DFT results

Hf5ZrSe8 (P1), +0.5% uniaxial strain along [001]
functional: r²SCAN
calculated bandgap: 0.0 eV

orthorhombic ordered MnAl₁.₅Ga₁.₅ (Cmm2, no. 35)
functional: LDA
density of states N(E) averaged over approximately EF ± 0.2 eV: 0.463 states/eV per atom
spin polarization around the Fermi energy: -7.71 %
max. atomic spin moment ms: 1.683 Bohr magnetons

PbSnO3 (C2/m), -1.5% biaxial strain in the (001) plane
functional: r2SCAN+rVV10
cell volume per atom: 15 Å³ per atom
observed: unstrained PbSnO3 (Fd-3m): volume 15.39 Å³/atom (diffraction)

B20 CrGe, +1.5% [111] uniaxial strain
functional: SevenNet-l3i5 (machine-learned potential)
strain energy per atom: 1.707 meV atom⁻¹
σ (uniaxial, tension positive): 2.690 GPa

hexagonal V₂GaSi (P6₃/mmc, no. 194)
functional: r²SCAN
cell volume per atom: 15 Å³ per atom

Tb2O3 (P-3m1)
functional: r²SCAN
net magnetic moment μ: 2.4 μB per atom

orthorhombic Al₃Sb₂As (Cmcm, no. 63), under uniaxial strain of +2.4% in the [001] direction, other dimensions fixed
functional: PBEsol
density of states N(E) averaged over approximately EF ± 0.4 eV: 0.383 states/eV per atom
strain energy per atom: 4.532 meV atom⁻¹
σ (uniaxial, tension positive): 2.690 GPa

Ru2Co2Ni (I4mm)
functional: PBEsol
cell volume per atom: 12 Å³ per atom

orthorhombic Co₆PdNi₅ (Immm, no. 71)
functional: EAM (force field)
Voigt–Reuss–Hill shear modulus: 65.46 GPa
Hill Young's modulus EH: 174.7 GPa
VRH Poisson's ratio: 0.334
longitudinal acoustic velocity (polycrystalline average): 5.365 km s⁻¹
transverse acoustic velocity vT in polycrystalline form: 2.676 km s⁻¹
Debye temperature from elastic constants: 397.1 K

triclinic C₃H₆N₈ (P-1, no. 2), at a pressure of 1 GPa
functional: rVV10
lowest zone-center optical phonon frequency (negative if imaginary): 57.78 cm^-1

C7H3ClN2O2 (P-1), +1.5% biaxial strain in the (001) plane
functional: HSE06+D3
calculated bandgap: 3.9 eV

Zn5OTe4 (I-4)
functional: LDA
ΔHf: -0.6 eV per atom

tetragonal NaCaIrH₆ (P4₂/mmc, no. 131)
functional: PBEsol
Voigt–Reuss–Hill shear modulus: 30.98 GPa
Hill Young's modulus EH: 76.03 GPa
max. Γ phonon freq. (computed cell): 2041 cm^-1
total-energy difference E − E(ordered F-43m): 5.667 meV atom⁻¹
VRH Poisson's ratio: 0.227
longitudinal acoustic velocity (polycrystalline average): 4.285 km s⁻¹

tetragonal Hf₂CoIn (P4/mmm, no. 123)
functional: PET-OMat-S (machine-learned potential)
ΔHf: -0.2 eV per atom

monoclinic CI₃F₃Sn (C2/m, no. 12)
functional: rVV10
remark: without LO-TO splitting
highest phonon wavenumber at q = 0 (without LO–TO splitting): 1018 cm^-1

tetragonal Rb₂TeCl₄Br₂ (I4/mmm, no. 139), under uniaxial strain of +1.6% in the [110] direction, other dimensions fixed
functional: GLLB-SC
orientationally averaged effective hole mass (harmonic average): 1.582 m₀

VPt2S6 (R-3), spins alternating (0001) planes
functional: LDA
remark: doubtful: it includes the strain energy of another functional's geometry
energy relative to the ferromagnetically initialized configuration: 20.21 meV per V atom

orthorhombic YCo₂B₂ (Fddd, no. 70)
functional: PBEsol
cell volume per atom: 12 Å³ per atom
observed: YCo2B2 (I4/mmm): volume 11.84 Å³/atom (diffraction)

orthorhombic MnCu₅ (Cmmm, no. 65)
functional: PBEsol
longitudinal acoustic velocity (polycrystalline average): 5.173 km s⁻¹
transverse acoustic velocity vT in polycrystalline form: 2.611 km s⁻¹
Debye temperature from elastic constants: 384.1 K

orthorhombic CBrN (Imm2, no. 44)
functional: EV93
ε∞ (isotropic average): 2.347
n∞ (orientational average): 1.532

orthorhombic Lu₂SSe₂ (Immm, no. 71)
functional: r²SCAN
cell parameter a: 3.890 Å
lattice parameter b: 5.567 Å
lattice parameter c: 12.02 Å
density: 6.891 g/cm³
average distance from each atom to its closest neighbor: 2.737 Å
shortest Lu nearest-neighbour distance: 2.706 Å

triclinic FeGe₂F₆ (P-1, no. 2)
functional: r²SCAN
net magnetic moment μ: 0.4 μB per atom

monoclinic In₅N₃As₂ (C2, no. 5)
functional: HSE06
calculated bandgap: 0.0 eV

orthorhombic BeHgGe₂As₄ (Ama2, no. 40)
functional: PBEsol
cell volume per atom: 22 Å³ per atom

monoclinic InSbF₆ (C2/m, no. 12), -3% [100] uniaxial strain
functional: r²SCAN
cell volume per atom: 17 Å³ per atom

monoclinic C₇H₃F₂N (P2₁/m, no. 11)
functional: optB88-vdW
remark: doubtful
orientationally averaged effective hole mass (harmonic average): 3.537 m₀

orthorhombic TiTaCu₅Pt (Pmm2, no. 25), -3.6% isotropic strain within the (001) plane
functional: r²SCAN
cell parameter a: 2.578 Å
lattice parameter b: 4.238 Å
lattice parameter c: 9.637 Å
density: 11.70 g/cm³
average distance from each atom to its closest neighbor: 2.567 Å
shortest Ta nearest-neighbour distance: 2.578 Å

TiPt3Ag2 (Cmmm)
functional: r²SCAN
cell volume per atom: 16 Å³ per atom

alpha-Ga2O3 (R-3c), +1.2% biaxial strain in the (10-10) plane
functional: PBEsol
cell volume per atom: 10 Å³ per atom
observed: unstrained Ga2O3 (C2/m): volume 10.44 Å³/atom (273 K, diffraction)

rhombohedral CrF₆ (R-3, no. 148), +0.75% isotropic strain within the (11-20) plane
functional: LDA
strain energy per atom: 0.214 meV atom⁻¹
mean in-plane normal stress in the tension-positive convention: 0.419 GPa

MoO3 (P6/mmm)
functional: MACE-MPA-0 (machine-learned potential)
lowest zone-center optical phonon frequency (negative if imaginary): -233.4 cm^-1

tetragonal Ag₅PO₄Te (P4/nmm, no. 129)
functional: HSE06
ΔHf: -0.9 eV per atom